Computed values

Compound, Space group, lab value, Theory, Result
BiMnO3, C2/c, "a = 9.569, b = 5.602, c = 9.879 Å (single crystal, 4.8 K, single-crystal X-ray diffraction, on the paper's own axes)", r2SCANh, lattice constant a 9.555 Å; lattice constant b 5.625 Å; lattice constant c 9.867 Å; cell angle β 111.04 degrees
delta-YH2, Fm-3m, a = 5.199 Å (fluorite type), HSEsol, lattice constant a 5.153 Å
vacancy-ordered double perovskite Br6Rb2Te, -, a = 10.774 Å (synchrotron powder X-ray diffraction), revTPSS, lattice constant a 10.984 Å
K2O2, No. 64, "a = 6.736, b = 7.001, c = 6.479 Å (diffraction, on the paper's own axes)", SCAN, lattice constant a 6.664 Å; lattice constant b 6.923 Å; lattice constant c 6.435 Å